Calculated properties

## Ga3P2As in I-4m2
MACE-MPA-0 (machine-learned potential) results
volume: 21.8 Å³ per atom

## LaRh2Pd4 in I4/mmm
r2SCAN meta-GGA results
volume: 17.0 Å³ per atom

## NaBeP in P6_3/mmc
PET-MAD-S 1.6+D3(BJ) (machine-learned potential) results
volume: 16.4 Å³ per atom

## ZrTiGe in I4/mmm
r2SCAN meta-GGA results
volume: 18.1 Å³ per atom

## Hf2TaC2 in R-3m
r2SCAN meta-GGA results
volume: 14.1 Å³ per atom

## SrFeCoSi2 in F222
r2SCAN meta-GGA results
volume: 16.7 Å³ per atom

## GeTe2 in I-42d
optB88-vdW results
volume: 33.9 Å³ per atom

## elemental silicon in C2/m, ε_[100] = +2%, uniaxial
GGA-PBEsol results
volume: 21.1 Å³ per atom
measured: unstrained Si (Fd-3m): volume 20.02 Å³/atom (diffraction)

## Ni5Al3 in Cmmm, +2% (010) biaxial strain
optB88-vdW results
volume: 11.9 Å³ per atom

## CdI2-type silicon(IV) sulfide
rev-vdW-DF2 results
volume: 18.2 Å³ per atom
measured: SiS2 (I-42d): volume 21.34 Å³/atom (diffraction)

## Hg8S3Se5 in R3m
HSE06 hybrid DFT results
volume: 28.1 Å³ per atom

## Ga2O3 in R-3, at 6 GPa
PET-OMat-S+D3(BJ) (machine-learned potential) results
volume: 10.0 Å³ per atom
measured: Ga2O3 (C2/m) at ambient pressure: volume 10.44 Å³/atom (273 K, diffraction)

## titanium(II) selenide in P6_3/mmc, ε_[0001] = +0.5%, uniaxial
r2SCAN meta-GGA results
volume: 17.2 Å³ per atom
measured: unstrained TiSe (P63/mmc): volume 17.06 Å³/atom (diffraction)

## rhombohedral alite (C3S), -3.6% (10-10) biaxial strain
r2SCAN meta-GGA results
volume: 13.0 Å³ per atom
measured: unstrained Ca3SiO5 (R3m): volume 13.10 Å³/atom (diffraction)

## Sc8Zr2ZnHg in I4/mmm
r2SCAN meta-GGA results
volume: 23.1 Å³ per atom

## Al3Ga2NPAs3 in Cm
r2SCAN0+SOC results
volume: 19.3 Å³ per atom